Calculated properties

With DFT-HSE06, we obtain for FrNa2TaO4 (I-42m) a lowest optical phonon at the zone centre (negative if imaginary) of 72.75 cm⁻¹.
With MACE-MPA-0 (machine-learned potential), we obtain for SiZr2TiO8 (Cmm2) (remark: without LO-TO splitting) a top optical phonon of 787 cm-1.
With DFT-r2SCAN, we obtain for Li3NbO4 (I-42m) a lowest optical phonon at the zone centre (negative if imaginary) of 256.0 cm⁻¹, a mean electronic relative permittivity of 3.049, a long-wavelength refractive index (mean over directions) of 1.746 and a birefringence (extraordinary less ordinary index) of -0.012.
With DFT-PBEsol, we obtain for Hf2ZrCN2 (I4/mmm) a density of states within about 0.2 eV of the Fermi level of 0.238 states/eV per atom, a shear modulus (Hill average) of 184.9 GPa, a Young's modulus (Hill average) of 450.6 GPa, an elastic constant C11 of 509.3 GPa, an elastic constant C12 of 189.0 GPa and an elastic constant C13 of 111.5 GPa.
With HISS, we obtain for IrGaGe (F-43m) (on the lattice of CoGaGe) a computed band gap of 0.00 eV.
With DFT (LDA), we obtain for PbSn3Te2Se2 (Cmmm) a volume of 28.6 Å³/atom.
With DFT-HSE06, we obtain for zinc-blende BP (F-43m) (uniaxial [110] strain of -1%) a volume of 11.4 Å³/atom. In experiments on unstrained BP (F-43m), the volume is 11.77 Å³/atom (diffraction).
Calculations on CaAgZnSi2 (I-4m2) with DFT-r2SCAN yield a lowest optical phonon at the zone centre (negative if imaginary) of 88.35 cm⁻¹.
With PET-OMat-S (machine-learned potential), we obtain for Ag4CaAs2 (R-3m) a volume of 20.2 Å³/atom.
With MACE-MPA-0 (machine-learned potential), we obtain for Sr2Cu (Pnnm) an energy of formation of 0.00 eV/atom.
Calculations on D019 MoIr3 (+2.4% (11-20) biaxial strain) with DFT-HSE06 yield a lowest optical phonon at the zone centre (negative if imaginary) of 93.77 cm⁻¹.
Calculations on SrH4O2Br2 (C2/m) with MS0 yield an energy of formation of -1.49 eV/atom. Experimentally, SrH4O2Br2 (phase not stated) has a formation enthalpy of -1330 kJ/mol (single crystal).
With DFT-PBEsol, we obtain for Zr2PdSi2 (Immm) a longitudinal speed of sound in a polycrystal of 6.563 km/s, a transverse speed of sound in a polycrystal of 3.787 km/s and an elastic Debye temperature of 490.3 K.
Calculations on La2Cr2O3S2 (I4/mmm) with WC (remark: not the ground state) yield a net moment of 0.86 μB/atom.
With DFT-HSE06, we obtain for Mo3Ir (Pm-3n) (+2% uniaxial strain along [111], other dimensions held) (remark: without LO-TO splitting) a top optical phonon of 204 cm-1.
With DFT-HSE06, we obtain for cubic perovskite BaMoO3 (Pm-3m) (+2.4% biaxial strain in the (001) plane) (remark: without LO-TO splitting) a top optical phonon of 601 cm-1.
Calculations on ZnGa4As4S (R3m) with DFT-r2SCAN (remark: doubtful) yield a lattice thermal conductivity along the c axis at 300 K of 16.75 W/(m K).
With PET-OMat-S (machine-learned potential), we obtain for GdNi4Sn (Cmmm) an energy of formation of -0.37 eV/atom.
Calculations on NbIrCo4 (F-43m) with HSEsol yield a computed band gap of 0.00 eV.
With DFT-r2SCAN, we obtain for InGaZnO4 (R3m) a lattice constant a of 3.319 Å, a lattice constant c of 25.81 Å, a density of 6.351 g/cm³, a mean distance to the nearest neighbour of 1.986 Å, a shortest distance from In to its first shell of neighbours of 2.191 Å and a longest distance from In to its first shell of neighbours of 2.197 Å. In experiments on InGaZnO4 (amorphous), the density is 5.9 g/cm³ (film, X-ray reflectivity).
With DFT-HSE06, we obtain for Ga6P3AsSb2 (P3m1) a computed band gap of 0.34 eV.
With DFT-r2SCAN, we obtain for Hf2OS (P63/mmc) (lattice fixed to that of Hf2CS) a mean distance to the nearest neighbour of 2.392 Å and a mean distance from the O site to its 6 nearest neighbours of 2.314 Å.
With DFT-HSE06, we obtain for Ta4Nb4NiPd3 (I4mm) (at p = 3 GPa) a volume of 16.3 Å³/atom.
With DFT-r2SCAN, we obtain for Cd2HgZn3O6 (P3m1) (lattice fixed to that of Mg2HgZn3O6) a mean distance to the nearest neighbour of 1.960 Å and a mean distance from the Cd site to its 4 nearest neighbours of 2.097 Å.
Calculations on Ca3SnS4 (Pmmm) (on the lattice of Ca3GeS4) with DFT-HSE06 yield a mean distance to the nearest neighbour of 2.814 Å and a mean distance from the Sn site to its 6 nearest neighbours of 2.842 Å.
Calculations on TlGaSSe (C2/m) (uniaxial [100] strain of -1.5%) with MS2 yield a computed band gap of 0.52 eV.
Calculations on Sr2Al3Ge (R-3m) with DFT-HSE06 (remark: doubtful: it includes the strain energy of another functional's geometry) yield an energy of formation of -0.32 eV/atom.
Calculations on AuAl (P63/mmc) (lattice fixed to that of AuSn) with DFT-HSE06 yield a density of states within about 0.2 eV of the Fermi level of 0.461 states/eV per atom and a mean Fermi velocity of 9.087 10⁵ m/s.
Calculations on 3R-WS2 (R3m) (uniaxial [1-100] strain of -1.2%) with PET-OMAD-S+D3(BJ) (machine-learned potential) yield a volume of 16.3 Å³/atom. In the lab, unstrained WS2 (R3m) shows a volume of 17.74 Å³/atom (diffraction).
Calculations on SrSn2 (P-3m1) with DFT-PBEsol yield a density of states within about 0.2 eV of the Fermi level of 0.119 states/eV per atom, a shear modulus (Hill average) of 18.88 GPa, a Young's modulus (Hill average) of 48.56 GPa, an elastic constant C11 of 76.04 GPa, an elastic constant C12 of 31.24 GPa and an elastic constant C13 of 24.76 GPa.
With WC, we obtain for In2C (P63/mmc) a density of states within about 0.2 eV of the Fermi level of 0.111 states/eV per atom.
Calculations on cubic spinel Ge3N4 with rev-vdW-DF2 yield a volume of 10.3 Å³/atom.